First-principles data

Formula; Space group; Case; measured; Theory; Theoretical band gap [eV]
Ba2OS; P3m1, trigonal; (11-20) surface, thickness t = 6.9 Å; -; HSE06@PBE; 3.00
zinc blende SiGe; F-43m, cubic; -; Si0.5Ge0.5 (alloy, amorphous): optical gap 1.45 eV (film, hydrogenated a-Si,Ge:H, about 50 at.% Ge, glow discharge, Tauc plot); optB88-vdW; 0.69
CdMgAl4O8; F-43m, cubic; -; -; r2SCAN+D3(BJ); 4.31
Ga2TeSe; R3m, rhombohedral; two-dimensional (2D) nanosheet, 3-layer; GaTe0.5Se0.5 (alloy, monoclinic, C2/m): band gap 1.8 eV (nanostructure, photoluminescence); HSE06@PBE; 1.28
rock-salt LiCl; Fm-3m; -; band gap 9.4 eV (NaCl structure); HSE06@PBE; 7.87
orthorhombic GeSe; -; two-dimensional (2D) nanosheet, 3-layer; GeSe (Pnma): band gap 1.26 eV (nanostructure, 4 layers, diffuse reflectance); rSCAN; 1.09
4H-SnSe2; -; two-dimensional (2D) nanosheet, 1 layer thick; SnSe2 (P-3m1): band gap 1.0 eV (n-type); r2SCAN+D3(BJ); 1.05
wurtzite InP; P63mc, hexagonal; -; InP (P63mc): band gap 1.42 eV (nanostructure, 300 K, photoluminescence); HSE06@PBE; 1.31